compound; symmetry; system; method; computed band gap [eV]; lab value
CaGa2Te4; Cccm; -; r2SCAN+rVV10; 0.53; -
calcite-type ScBO3; R-3c; -; an optimally tuned hybrid; 7.67; -
AgHg2InTe4; I-42m; -; DFT-HSE06; 0.48; -
Y3InSe6; Cmc21; -; DFT-HSE06; 2.31; -
Ga2AlN3; Imm2; -; evGW0; 4.37; Ga2AlN3 (alloy, P63mc): band gap = 4.09 eV (film, photoluminescence peak)
RbSeO2F; Pnma; -; DFT-HSE06; 3.92; -
CaRu2C2; C2/m; -; DFT-r2SCAN; 0.00; -
SrMg5O6; C2/m; -; DFT-r2SCAN; 4.82; -
InGeO3; P-31m; -; HSEsol; 3.46; -
TiNbSbO6; Cc; -; DD-r2SCANH with spin-orbit coupling; 3.85; -
CrV2S4; C2/m; -; DFT-r2SCAN; 0.00; -
Hg3BeSe4; I-42m; start: HSE06; G0W0@HSE06 with spin-orbit coupling; 0.96; -
In2GeSe; I-42d; -; DFT-HSE06; 0.48; -
(CS2)(S12); R-3m; -; HSE06+D3; 3.41; -
BaSeO3 (barium selenite); P21/m; -; DD-r2SCANH with spin-orbit coupling; 6.70; -
Ga5As3S3; Pmm2; -; DFT-HSE06; 1.75; -